Simulation summary

Mg2Ge3O8 in C2/m was studied in DFT-HSE06, where its calculated Eg equals 5.37 eV.

Within DD-r2SCANH with spin-orbit coupling, pyrite-type GeN2 is found to have a calculated Eg of 4.17 eV.

Within r2SCAN+rVV10, GaSnBi in I4mm is found to have a calculated Eg of 0.00 eV.

Zn2HgTe3 in Imm2 was studied in DD-r2SCANH with spin-orbit coupling, where its calculated Eg equals 1.23 eV.

Y2Rh9B6 in P6/mmm was studied in DFT-r2SCAN, where its calculated Eg equals 0.00 eV.

TlBr2 in Pnna was studied in DFT-HSE06, where its calculated Eg equals 3.01 eV.

Zn3HgO4 in Pmn21 was studied in DFT-r2SCAN, where its calculated Eg equals 0.11 eV.

YCu9Ga2 in I41/amd was studied in DFT-r2SCAN, where its calculated Eg equals 0.00 eV.

VLi2F6 in P42/mnm was studied in r2SCAN+U, where its calculated Eg equals 1.47 eV.

Within HSEsol, BeGeAs2 in I-42d is found to have a calculated Eg of 1.22 eV.

Within an optimally tuned hybrid with spin-orbit coupling, Cu2CdSiTeSe3 in Cm is found to have a calculated Eg of 1.47 eV.

CuCsO in Cmcm was studied in DFT-r2SCAN, where its calculated Eg equals 1.33 eV.

Within DFT-HSE06, SrHfGeO5 in C2/c is found to have a calculated Eg of 5.43 eV.

In the lab, Nd2S3 (phase not stated) shows a band gap of 2.7 eV. Within DFT-HSE06, Nd2S3 in Pnma (remark: 4f levels left out) is found to have a calculated Eg of 1.53 eV.

CaSeO4 in I41/a was studied in r2SCAN+rVV10, where its calculated Eg equals 4.40 eV.

Experiment gives Cd0.2Zn0.8Se (alloy, zincblende, F-43m) a band gap of 2.37 eV (film, 300 K, spectroscopic ellipsometry). Zn4CdSe5 in I-4 was studied in DFT-r2SCAN, where its calculated Eg equals 1.65 eV.

LuRb2CsTe3 in C2/m was studied in HSEsol, where its calculated Eg equals 2.93 eV.

GaNaTe2 in I4/mcm was studied in r2SCAN+rVV10, where its calculated Eg equals 0.48 eV.

Within r2SCANh, AgDySe2 in P212121 (remark: 4f levels left out) is found to have a calculated Eg of 2.11 eV.

LaSrNaF6 in P3 was studied in DD-RSH-CAM with spin-orbit coupling, where its calculated Eg equals 13.15 eV.

V3SrO8 in C2/c was studied in r2SCAN+U, where its calculated Eg equals 1.01 eV.

Within r2SCAN+rVV10, La3SiN in Pnma is found to have a calculated Eg of 0.00 eV.

Experiment gives ZnSiAs2 (I-42d) a band gap of 1.74 eV (chalcopyrite, 298 K, pseudodirect). chalcopyrite ZnSiAs2 in I-42d was studied in HSE06 with spin-orbit coupling, where its calculated Eg equals 1.68 eV.

Within DFT-HSE06, AgBSe2 in Cc is found to have a calculated Eg of 2.49 eV.

AgCsO in I4/mmm was studied in DFT-r2SCAN, where its calculated Eg equals 1.85 eV.

Mg2OS in Pmmn was studied in DFT-HSE06, where its calculated Eg equals 4.37 eV.

Within DD-RSH-CAM with spin-orbit coupling, KGa3 in I-4m2 is found to have a calculated Eg of 0.39 eV.

SrZn(OH)4·H2O in P-1 was studied in DFT-HSE06, where its calculated Eg equals 5.60 eV.

Ga3InTe4 in P63mc was studied in DFT-HSE06, where its calculated Eg equals 1.19 eV.

Within DFT-r2SCAN, CuCoHf2Ge2 in P3m1 is found to have a calculated Eg of 0.00 eV.

Within DD-r2SCANH with spin-orbit coupling, Pb2UO2(PO4)2 in P-1 is found to have a calculated Eg of 4.82 eV.

CsH2PO3 in P21/c was studied in DFT-r2SCAN, where its calculated Eg equals 6.89 eV.